Calculated properties

crystal, symmetry, case, experiment, method, remark, result
orthorhombic Sn2Te, Cmcm, -, -, r²SCAN+rVV10, -, average DOS within approximately ±0.2 eV of the Fermi level 0.102 states/eV per atom
NbGe2, I4/mmm, +1.5% biaxial strain in the (001) plane, -, vdW-DF2, -, average DOS within approximately ±0.2 eV of the Fermi level 0.424 states/eV per atom; ⟨v_F⟩ 5.595 10⁵ m/s; elastic strain energy 5.555 meV atom⁻¹; average of the two in-plane principal stresses (tension taken as positive) 3.177 GPa
monoclinic Mo3W, P2/m, +0.75% uniaxial strain along [001], -, PBEsol, -, average DOS within approximately ±0.2 eV of the Fermi level 0.591 states/eV per atom; ⟨v_F⟩ 7.068 10⁵ m/s; elastic strain energy 0.904 meV atom⁻¹; uniaxial stress (tension positive) 2.660 GPa
BaAg2As2, I4/mmm, -, -, LDA, -, average DOS within approximately ±0.2 eV of the Fermi level 0.407 states/eV per atom
rhombohedral VTaS2Se2, R3m, -, -, rev-vdW-DF2, -, average DOS within approximately ±0.2 eV of the Fermi level 0.682 states/eV per atom; spin polarisation in the vicinity of the Fermi level -25.70 %; highest spin moment of any atom 0.742 μ_B
MnFeB8, P2/m, -, -, WC, -, average DOS within approximately ±0.2 eV of the Fermi level 0.199 states/eV per atom; spin polarisation in the vicinity of the Fermi level -11.11 %; highest spin moment of any atom 0.518 μ_B
hexagonal Al3Cu2IrHf3, P-62m, at 12 GPa, -, r²SCAN, -, average DOS within approximately ±0.2 eV of the Fermi level 0.582 states/eV per atom
cubic W, Fd-3m, +0.75% biaxial strain in the (001) plane, -, MN12-SX, -, average DOS within approximately ±0.2 eV of the Fermi level 0.860 states/eV per atom
rhombohedral NbBaP2, R-3m, -, -, r²SCAN, -, average DOS within approximately ±0.2 eV of the Fermi level 0.610 states/eV per atom; ⟨v_F⟩ 3.758 10⁵ m/s
tetragonal BiNiRhSrSb, P4/nmm, +6.75% shear strain between [100] and [001], -, r²SCAN, -, average DOS within approximately ±0.2 eV of the Fermi level 0.627 states/eV per atom; shear stress component 2.164 GPa
monoclinic Pt2NbS4Se2, C2/m, at 6 GPa, -, r²SCAN+D3(BJ), -, average DOS within approximately ±0.2 eV of the Fermi level 0.441 states/eV per atom
orthorhombic Cd3IrTa4, Pmmm, -, -, LDA, -, average DOS within approximately ±0.2 eV of the Fermi level 0.597 states/eV per atom
USn2, Cmmm, -, "ordered moment 1.56 μB (for U, 1.5 K, neutron powder diffraction)", PBEsol, -, average DOS within approximately ±0.2 eV of the Fermi level 2.082 states/eV per atom; spin polarisation in the vicinity of the Fermi level 64.48 %; highest spin moment of any atom 2.080 μ_B
V4AlSn, I422, on the lattice of Ta4AlSn, -, LDA, -, average DOS within approximately ±0.2 eV of the Fermi level 1.021 states/eV per atom
tetragonal AuNb8, I4/mmm, +2% biaxial strain in the (001) plane, -, PBEsol, -, average DOS within approximately ±0.2 eV of the Fermi level 0.870 states/eV per atom; elastic strain energy 11.57 meV atom⁻¹; average of the two in-plane principal stresses (tension taken as positive) 5.194 GPa
hexagonal Zr6SiAs2, P-62m, on the lattice of Zr6SiSb2, -, PBEsol, -, average DOS within approximately ±0.2 eV of the Fermi level 0.441 states/eV per atom; Hill shear modulus 58.34 GPa; aggregate Young's modulus Y (VRH) 144.6 GPa; C11 169.2 GPa; C12 62.16 GPa; C13 51.65 GPa
tetragonal ZnPd3Dy2Si4, P-4m2, -, -, HISS, -, average DOS within approximately ±0.2 eV of the Fermi level 0.231 states/eV per atom; spin polarisation in the vicinity of the Fermi level -1.55 %; highest spin moment of any atom 5.048 μ_B
tetragonal Al4Pd5Y, P4/mmm, -, -, HSE06, doubtful, average DOS within approximately ±0.2 eV of the Fermi level 0.311 states/eV per atom
hexagonal AlCu3, P6_3/mmc, -0.75% biaxial strain in the (10-10) plane, -, r²SCAN, -, average DOS within approximately ±0.2 eV of the Fermi level 0.298 states/eV per atom; elastic strain energy 0.969 meV atom⁻¹; average of the two in-plane principal stresses (tension taken as positive) -1.670 GPa
hexagonal Lu3O, P6_322, -, -, HSE06, -, average DOS within approximately ±0.2 eV of the Fermi level 0.787 states/eV per atom
orthorhombic Ga3CuAgNi3, Pmm2, at 8 GPa, -, PBEsol, -, average DOS within approximately ±0.2 eV of the Fermi level 0.464 states/eV per atom
trigonal Ti2S3Te, P3m1, at 6 GPa, -, LDA+SOC, -, average DOS within approximately ±0.2 eV of the Fermi level 0.386 states/eV per atom
rhombohedral Pt4Ti3Mg, R-3m, -, -, LDA (VWN), -, average DOS within approximately ±0.2 eV of the Fermi level 0.867 states/eV per atom
tetragonal AlFe2Ti, P4/mmm, -, -, HSE06, -, average DOS within approximately ±0.2 eV of the Fermi level 0.357 states/eV per atom; highest spin moment of any atom 0.057 μ_B